DFT results

cubic MgTa$_{2}$O$_{6}$ (Pm$\bar{3}$)
functional: HSE06
computed direct band gap: 4.64 eV
bandgap calculated with spin–orbit coupling (SOC): 4.52 eV
experimental value: MgTa2O6 (P42/mnm): optical gap = 4.28 eV (at an unstated temperature, from the absorption edge in transmission, on a single crystal), band gap = 4.28 eV (absorption edge in optical transmission)

(33$\bar{1}$)-oriented monoclinic CaCd$_{2}$Te$_{3}$ surface (Cc)
functional: r2SCAN+rVV10
surface energy σ: 0.38 J/m^2

L21 ScCo$_{2}$Ge
functional: r2SCAN
bulk elastic modulus: 146 GPa

tetragonal ZnIn$_{2}$GeN$_{4}$ (I$\bar{4}$2m)
functional: HSE06
computed direct band gap: 1.52 eV

tetragonal Sc$_{3}$Si (P4$_{2}$/n)
functional: r2SCAN
elongation of the Wulff polyhedron: 1.08
flatness of the equilibrium crystal shape: 1
fraction of the Wulff shape covered by the predominant {hkl} family: 22 %
weighted surface energy of the Wulff shape: 1.384 J/m^2
energy of formation for a particle 5 nanometres in size: -0.272 eV per atom
ECS sphericity: 0.96

tetragonal MgHgCd$_{2}$Te$_{4}$ (I$\bar{4}$2m)
functional: r2SCANh
mean atomic volume: 34.9 Å3/atom

triclinic ErCuW$_{2}$O$_{8}$ (P$\bar{1}$)
functional: r2SCAN
enthalpy of formation: -2.47 eV per atom

orthorhombic Y$_{2}$Zr$_{3}$Ge$_{4}$ (Pnma)
functional: r2SCAN+rVV10
magnetic moment: 0.16 μ_B/atom

orthorhombic GeAs$_{2}$ (Pbam)
functional: r2SCAN+D4
bulk elastic modulus: 26 GPa

monoclinic Ti$_{4}$CO$_{5}$ (C2)
functional: r2SCAN
magnetic moment: 0.00 μ_B/atom

(100)-oriented B1 TiC surface
functional: the study of adsorption in HSE06 (starting from r2SCAN's structures)
hydrogen adsorption energy calculated with the HSE06 hybrid functional: -0.64 eV
nitrogen adsorption energy calculated with the HSE06 hybrid functional: 0.23 eV
hydrogen adsorption energy minus nitrogen adsorption energy with the HSE06 hybrid functional: -0.87 eV

(111)-oriented tetragonal Nb$_{4}$NiSi surface (P4/mcc), no spin
functional: r2SCAN
work function: 4.07 eV

SrZnSnSe4 (Fdd2)
functional: the study of doping limits (r2SCAN+rVV10, against HSE06's band edges)
p-type doping limit above the VBM: 0.76 eV
n-type Fermi-level limit below E$_{C}$: 0.70 eV

(0001)-oriented hexagonal WRu$_{3}$ surface (P$\bar{6}$m2)
functional: r2SCAN+rVV10
surface energy σ: 2.85 J/m^2

(110)-oriented monoclinic Ca$_{2}$Pt$_{2}$Ga surface (C2/c)
functional: LDA
surface energy σ: 1.16 J/m^2

cubic La$_{2}$Zr$_{2}$O$_{7}$ (Fd$\bar{3}$m)
functional: r2SCAN, quasi-harmonic to first order
mean linear thermal expansion coefficient at 300 K from r2SCAN: 9.7 10⁻⁶/K
r2SCAN average linear TEC in the range 300–1000 K: 10.8 10⁻⁶/K
Grüneisen γ (300 K, r²SCAN): 2.08
r2SCAN thermal pressure coefficient at 300 K: 4.85 MPa/K
experimental value: linear thermal expansion coefficient = 9.1 10⁻⁶/K (293 to 1273 K)

(111)-oriented cubic FePd$_{6}$Bi surface (Fm$\bar{3}$m)
functional: r2SCAN
surface energy σ: 1.24 J/m^2

monoclinic Li$_{3}$ScBr$_{6}$ (C2)
functional: r2SCAN+rVV10
density: 3.73 g/cm^3
energy above the convex hull of competing phases: 3 meV/atom
E$_{coh}$: 3.61 eV per atom

orthorhombic Hf$_{3}$Ni$_{4}$As$_{4}$ (Immm)
functional: r2SCAN+rVV10
magnetic moment: 0.00 μ_B/atom

HfTiN2 (C2/m)
functional: r2SCAN
bulk elastic modulus: 267 GPa

tetragonal CaThV$_{2}$O$_{8}$ (I$\bar{4}$m2)
functional: r2SCAN+U
bulk elastic modulus: 122 GPa

tetragonal Si$_{3}$P$_{4}$ (I$\bar{4}$2m)
functional: r2SCAN
computed E$_{g}$: 0.69 eV

(0001)-oriented rhombohedral In$_{6}$TeO$_{12}$ surface (R$\bar{3}$)
functional: r2SCAN
E$_{vac}$ − E$_{VBM}$: 7.16 eV

(211)-oriented tetragonal Dy$_{2}$MgSi$_{2}$ surface (P4/mbm)
functional: r2SCAN
surface energy σ: 1.39 J/m^2